Calculated properties

Within HSE06, the (100) surface of Fr2NbSeBr5 [I4mm] (7.6 Å film) is found to have a surface energy of 0.07 J/m². Within r²SCAN+SOC, a (110)-oriented tetragonal Ta3Ag2 surface [I4/mmm] (7.1 Å thick film) is found to have a density of states within about 0.2 eV of the Fermi level of 0.658 states/eV per atom. Within HSE06, a (100)-oriented monoclinic Au8In surface [C2/m] (4.3 Å thick film) (remark: doubtful) is found to have a density of states within about 0.2 eV of the Fermi level of 0.224 states/eV per atom. Ag3LaGa2O6 [C2/m] was studied in SevenNet-0 (machine-learned potential), where its bulk modulus equals 112 GPa. Within r²SCAN, open-framework Si (Si24) [Cmcm] is found to have a lattice constant a of 3.829 Å, a lattice constant b of 10.72 Å and a lattice constant c of 12.69 Å. In experiments on it, a = 3.815, b = 10.684, c = 12.628 Å (single crystal, 100 K, single-crystal X-ray diffraction, on the paper's own axes). Within PBEsol, As substituting for P (next to 3 Ru and 6 Zr) in ZrRuP [P31m] (1 in 9) is found to have a substitution energy of 0.82 eV. Within r²SCAN, Sr2FeNiO6 [Fm-3m] (remark: doubtful) is found to have a spin polarisation near the Fermi level of -15.30 %. A Bi_{Pt} center (site 3 of 3) in a sheet of Pt2S3Se (1-in-12 replacement) was studied in SCAN+rVV10, where its work function equals 5.32 eV. Within AM05, a (010)-oriented monoclinic Au3InSbBi surface [P21/m] (8.2 Å thick film) is found to have a density of states within about 0.2 eV of the Fermi level of 0.335 states/eV per atom. Cr2Ti2WC5 [R-3m] was studied in r²SCAN, where its density of states within about 0.4 eV of the Fermi level equals 0.382 states/eV per atom, its spin polarisation near the Fermi level equals 36.95 % and its largest spin moment on one atom equals 1.986 μB. A freestanding sheet of AsP was studied in r²SCAN, where its lattice constant a equals 3.434 Å, its lattice constant b equals 5.928 Å and its height between the outermost atoms equals 1.427 Å. A neutral Nb_{Hf} center (site 2 of 3) in trigonal Hf3Ta2NbN6 [P3m1] (supercell of 48 atoms) was studied in MVS, where its density of states within about 0.4 eV of the Fermi level equals 0.277 states/eV per atom. a (100)-oriented triclinic V2AgO6 surface [P-1] (10.4 Å thick film) was studied in r²SCAN, where its largest spin moment on one atom equals 0.459 μB. Within r²SCAN, a neutral Ir_{Y} center in rhombohedral Y2Ir3Zn [R-3m] (supercell of 24 atoms) is found to have a density of states within about 0.4 eV of the Fermi level of 0.750 states/eV per atom. A Ga_{Sn} center in a sheet of SnSe (1-in-18 replacement) was studied in HSE06 (remark: doubtful), where its net spin moment of the cell equals 1 μB. Sn substituting for Ga in Mg2AgGaTe4 [I-42m] (1 in 4) was studied in PBEsol, where its substitution energy equals 0.93 eV. Within HISS+SOC, a (11-20)-oriented rhombohedral B4PAs2Sb surface [R3m] (5.1 Å thick film) (remark: doubtful: it includes the strain energy of another functional's geometry) is found to have a surface energy of 1.61 J/m². Within r²SCAN, a P_{O} center in NiAs-type BaO (1-in-24 replacement) is found to have a net spin moment of the cell of 1 μB. A Ta_{Ge} center in chalcopyrite ZnGeAs2 [I-42d] (1-in-8 replacement) was studied in SevenNet-l3i5 (machine-learned potential), where its substitution energy equals 0.59 eV. Within r²SCAN, tetragonal NdRh2Ge2 [I4/mmm] is found to have a density of states within about 0.2 eV of the Fermi level of 0.798 states/eV per atom, a spin polarisation near the Fermi level of 47.43 % and a largest spin moment on one atom of 2.846 μB. Experiment gives it an ordered moment of 3.02 μB (for Nd). Within LDA, the (110) surface of Nb2Rh3Zn [P4/mmm] (4.1 Å film) (remark: doubtful) is found to have a density of states within about 0.2 eV of the Fermi level of 0.739 states/eV per atom. K3WS4 [I-43m] was studied in TASK, where its density of states within about 0.2 eV of the Fermi level equals 0.931 states/eV per atom. Within r²SCAN+D3(BJ)-ATM, P substituting for C (site 1 of 2) in GeSiC [Cm] (1 in 12) is found to have a density of states within about 0.4 eV of the Fermi level of 0.119 states/eV per atom. a (110)-oriented tetragonal ScTe surface [P4/nmm] (14.1 Å thick film) was studied in r²SCAN, where its density of states within about 0.2 eV of the Fermi level equals 0.576 states/eV per atom. Within PET-OMat-S (machine-learned potential), monoclinic HgTl2SnI4 [C2/m] is found to have a shear modulus (Hill average) of 4.70 GPa, a Young's modulus (Hill average) of 11.99 GPa and a Poisson's ratio (Hill average) of 0.275. Within HSE06, a (11-20)-oriented rhombohedral MgVN2 surface [R-3m] (4.3 Å thick film) is found to have a largest spin moment on one atom of 0.873 μB. Within r²SCAN+SOC, In3GaPSb3 [R3m] is found to have a density of states within about 0.4 eV of the Fermi level of 0.039 states/eV per atom. a (10-10)-oriented trigonal Ru3CuAl2 surface [P-3m1] (14.5 Å thick film) was studied in BEEF-vdW, where its density of states within about 0.2 eV of the Fermi level equals 0.901 states/eV per atom. Within PBEsol, a (100)-oriented tetragonal Cu2InAlTe4 surface [I-4] (12.2 Å thick film) is found to have a surface energy of 0.57 J/m². A N_{O} center in cubic Mg2HfO4 [Fd-3m] (x_N = 12.5%) was studied in PBEsol, where its net spin moment of the cell equals 1 μB and its largest spin moment on one atom equals 0.505 μB. The (101) surface of PdAuAl4 [P4/mmm] (13.7 Å film) was studied in PBEsol, where its surface energy equals 1.27 J/m². Within r²SCAN+rVV10, Bi substituting for Ge (site 3 of 3) in Sn2Ge3Te5 [R3m] (16.7% Bi) is found to have a lattice constant a of 4.255 Å, a lattice constant c of 56.40 Å, a mean distance from the doped site to its 3 nearest neighbours of 3.121 Å and a change in volume per atom of 1.405 %.